According to MACE-MPA-0 (machine-learned potential), a neutral scandium vacancy defect (VSc) in indium scandium gallium oxide In2ScGaO6 [R3] (40-site supercell, all Δμ = 0 relative to the elemental phases) has an energy of formation of 11.8 eV. According to PBE, the L12 FeNi3(111) surface [Pm-3m] (8.2 Å thick) has a net spin moment of 1.2 μB per atom. According to PBE, the cadmium mercury zinc telluride CdHgZnTe3 [Imm2] has a mean atomic volume of 34 Å³/atom. According to PBEsol, the scandium indium aluminum nitride Sc2InAlN4 [C2/m] has a theoretical VBM–CBM gap of 1.5 eV. At the PBEsol level, a tin dopant on an indium site (SnIn) (site 1 of 2) in indium gallium aluminum phosphide In3Ga2AlP6 [P1] (1-in-9 replacement) shows an a-axis lattice constant of 5.670 Å, a unit-cell edge length b of 6.993 Å, a cell length c of 8.043 Å, an average of the 4 shortest interatomic distances from the doping site of 2.549 Å and a lattice volume change on a per-atom basis of 0.654 %. According to PBE, the β-MoSi2(0001) surface (8.8 Å thick) (remark: doubtful: it includes the strain energy of another functional's geometry) has a surface energy γ of 2.0 J m-2. According to PBE, the scandium indium nitride ScIn3N4 [Pm-3m] has a maximum phonon frequency at Γ (simulation cell) of 471.3 cm-1 and a formation energy referenced to the Fm-3m phases of ScN and InN of 55.40 meV per atom. According to PBEsol, the (100) face of titanium nickel silicide TiNiSi2 [Pmn21] (9.5 Å thick) (remark: doubtful: it includes the strain energy of another functional's geometry) has a surface energy γ of 1.6 J m-2. According to PBE+D3(BJ), the neutral copper interstitial (Cu(i)) in WNbS3Te [P3m1] (supercell of 24 atoms) has a total spin magnetic moment of the cell of 0.006 μ_B and a largest local magnetic moment (spin contribution) of 0.000 μ_B. According to r²SCAN, the intermetallic RhPtAl2(110) surface [P4/mmm] (4.4 Å thick) has a DOS within ~0.2 eV of E_F of 0.503 states/eV per atom. According to HSE06@PBE, GeO2 [I41/amd] has a theoretical max. energy gap near E_F of 4.171 eV and a theoretical energy gap between occupied and unoccupied states of 4.171 eV. Experiment gives GeO2 (rutile, P42/mnm) a band gap of 4.68 eV (10 K, optical absorption). At the MACE-MPA-0 (machine-learned potential) level, chalcopyrite CdSnP2 [I-42d] shows a mean atomic volume of 26 Å³/atom. At the r²SCAN level, a cadmium dopant on an arsenic site (CdAs) in erniggliite (Tl2As2SnS6) (1-in-6 replacement) shows an a-axis lattice constant of 6.710 Å, a cell length c of 7.363 Å, an average of the 3 shortest interatomic distances from the doping site of 2.535 Å and a lattice volume change on a per-atom basis of 0.746 %. At the PET-OMat-S (machine-learned potential) level, Cd3Hg2ZnTe6 [P3m1] shows an enthalpy of formation of -0.3 eV/atom. According to r²SCAN, the NiAs-type CrTe(11-20) surface (10.1 Å thick) has a workfunction of 4.2 eV. According to vdW-DF-cx, a neutral gallium-on-antimony antisite (GaSb) (site 3 of 3) in GaIn4As2Sb3 [Cm] (30-site supercell, all Δμ = 0 relative to the elemental phases) (remark: doubtful: it includes the strain energy of another functional's geometry) has an energy of formation of 1.0 eV. According to r2SCAN+D3(BJ), an arsenic dopant on a sulfur site (AsS) (site 1 of 5) in a sheet of hafnium zirconium sulfide Hf2Zr3S10 (10% As doping) has a workfunction of 6.3 eV. At the PBE level, the (010) surface of HfNbAl6 [C2/m] (9.7 Å film) shows a DOS within ~0.2 eV of E_F of 0.520 states/eV per atom. At the HSE06 level, a sheet of BiSbSe2Te [R3m] (2 layers) (remark: doubtful) shows an IP of 5.9 eV. According to HSE06, the (001) face of rutile (TiO2) (7.3 Å thick) has a CBM depth below vacuum of 3.4 eV. In experiments on TiO2 (rutile, P42/mnm), the electron affinity is 4 eV. According to HSE06@PBE, the InSr2PO6(110) surface [Fm-3m] (8.2 Å thick) has a theoretical VBM–CBM gap of 1.7 eV. According to BLYP, a neutral silver vacancy defect (VAg) in L21 Zn2AgAu (supercell of 32 atoms) has a DOS within ~0.4 eV of E_F of 0.261 states/eV per atom. According to HSE06, delafossite CuScO2 [R-3m] has a theoretical max. energy gap near E_F of 3.699 eV and a theoretical energy gap between occupied and unoccupied states of 3.699 eV. Experiment gives it an optical gap of 3.88 eV (3-layer polytype, powder, UV-vis absorption spectra). According to PBEsol, a zinc dopant on a gallium site (ZnGa) in calcite-type GaBO3 (1-in-8 replacement) has an a-axis lattice constant of 4.599 Å, a cell length c of 14.26 Å, an average of the 6 shortest interatomic distances from the doping site of 2.068 Å and a lattice volume change on a per-atom basis of 1.057 %.